Simulation summary

At the derived from AMSET without the carriers' screening of phonons (r²SCAN's bands fitted to HSE06's, with spin-orbit coupling), and from the phonons' Boltzmann equation (r²SCAN) level, La2SrC6 (space group P2_1/c, no. 14) (temperature: 300) shows a maximum n-type thermoelectric figure of merit at 900 K (κ_L scaled from 300 K) of 0.73.
At the GGA-PBEsol level, Zn2NiMgGe (space group P4/nmm, no. 129) shows a G-modulus of 33 GPa and a modulus of elasticity in tension of 87 GPa.
According to HSE, ordered Hg0.5Zn0.5As2 (space group P4_1, no. 76) has a computed E_g of 1.10 eV.
At the r²SCAN level, YLu2 (space group P6/mmm, no. 191) shows a magnetic moment of 0.00 μ_B/atom.
At the r²SCAN level, the Y4Ba3O9(10-17) surface (space group R-3c, no. 167) shows an E_surf of 1.03 J m-2.
At the strained cells' stresses (r²SCAN+rVV10) level, MgSrBaP2 (space group Cmc2_1, no. 36) shows a P-wave modulus M as provided to AMSET of 76 GPa.
At the r²SCAN+rVV10 level, Sr2KAs (space group R-3m, no. 166) (remark: the magnetic order is undecided) shows a magnetic moment of 0.15 μ_B/atom.
At the GGA-PBEsol level, AlV3Nb2 (space group R-3m, no. 166) shows a density ρ of 6.80 g/cc, a decomposition energy (negative if stable) of 23 meV per atom and a total density of states (TDOS) at E_F of 0.98 per eV per atom.
According to r²SCAN, RuTiSi (space group Pnma, no. 62) has a TD-DFT optical penetration depth δ_p at λ = 30.4 nm of 12.5 nm, a TD-DFT optical penetration depth δ_p at λ = 58.4 nm of 10.9 nm, a 30.4 nm reflectivity calculated with time-dependent DFT of 0.93 % and a 58.4 nm reflectivity calculated with time-dependent DFT of 19.1 %.
According to r²SCAN+rVV10, CuSrTeF (space group P4/nmm, no. 129) has a magnetic moment of 0.00 μ_B/atom.
At the r²SCAN with the gap of HSE06, with independent particles level, YSb3S6 (space group Pmn2_1, no. 31) shows a maximum refractive index over all polarization directions at a wavelength of 1310 nm of 3.15.
According to r²SCAN, the (101) surface of Fe2NiPt (space group P4/mmm) has an E_surf of 2.32 J m-2.
According to Boltzmann equation in r²SCAN+U, CuK3O2 (space group P4_12_12, no. 92) (temperature: 300) has a mean relative phonon linewidth at 300 K (BTE, r2SCAN+U) of 25.9 %.
At the r²SCAN+rVV10 level, the AlHg2AgTe4(102) surface (space group I-42m, no. 121) shows an E_surf of 0.36 J m-2.
According to r²SCAN, Sn2AsTe (space group R-3m, no. 166) has an E_f of -0.12 eV per atom.
At the r²SCAN, static, by perturbation theory level, V2Nb2SrO11 (space group Cc, no. 9) shows a powder-averaged static SHG coefficient of 1.45 pm/V and a maximum co-polarised NLO coefficient d in the static limit of 2.24 pm/V.
At the G₀W₀@r²SCAN level, Zn4Zr5 (space group I4/mmm, no. 139) (start: r²SCAN) shows an inelastic lifetime τ of 2 eV electrons in the G0W0 approximation of 4.5 fs, a G0W0 electron inelastic mean free path at 2 eV of 1.8 nm, a G0W0 quasiparticle lifetime of holes 2 eV below the Fermi level of 3.1 fs, an inelastic mean free path (IMFP) of 2 eV holes from G₀W₀ of 1.1 nm and a G0W0 electron inelastic mean free path at 5 eV of 0.4 nm.
At the r²SCAN level, CdInGaGeN4 (space group P1) shows a volume of 13.2 Å³/atom.
At the Boltzmann equation in r²SCAN level, NiSi3P4 (space group I-42m, no. 121) shows a proportion of κ_L due to wave-like phonon tunnelling at 300 K (Boltzmann equation, r2SCAN) of 0.27 %, a ratio of κ_L in the most conductive direction to that in the least conductive at 300 K (Boltzmann transport, r²SCAN) of 1.16, a lattice contribution to the thermal conductivity along the least conducting axis at 300 K, calculated by solving the BTE with the r²SCAN functional of 41.94 W/(m·K), a mean relative phonon linewidth at 300 K (BTE, r2SCAN) of 0.40 % and a directionally averaged lattice contribution to the thermal conductivity at 300 K (DFT, r2SCAN) of 46.39 W/(m·K). Experimentally, NiSi3P4 (I-42m) has a thermal conductivity of 10 W/(m K) (polycrystal, 300 K, PPMS thermal transport option).
At the r²SCAN's bands fitted to HSE06's (with spin-orbit coupling) level, BaKSb (space group F-43m, no. 216) (temperature: 900, bands: hse06, carriers: holes, doping: 19) shows a HSE06 band gap of the underlying bands, including spin–orbit coupling of 1.65 eV.
At the an optimally tuned hybrid (PBE-based, with a spin-orbit correction) level, ordered In0.5Al0.5F2 (space group Imma, no. 74) shows a computed energy difference ΔE_g between the smallest direct and fundamental band gaps using the optimally tuned (OT) hybrid of 0.14 eV.
At the r²SCAN level, AlPt2O2 (space group P-3m1, no. 164) (remark: the magnetic order is undecided) shows a maximum magnetic moment on an individual atom of 0.37 μB, a magnetisation μ_0M of 0.20 T, a spin polarization ratio at the Fermi energy (absolute value) of 24 % and a lowest energy among non-FM spin configurations, referenced to FM of 1 meV per magnetic atom.
According to r²SCAN, D022 Pt3Ta has a volume of 15.6 Å³/atom. In experiments on Pt3Ta (Pmmn), the volume is 15.39 Å³/atom (diffraction).
At the HSE level, O3-VNaS2 shows a computed E_g (direct) of 1.38 eV.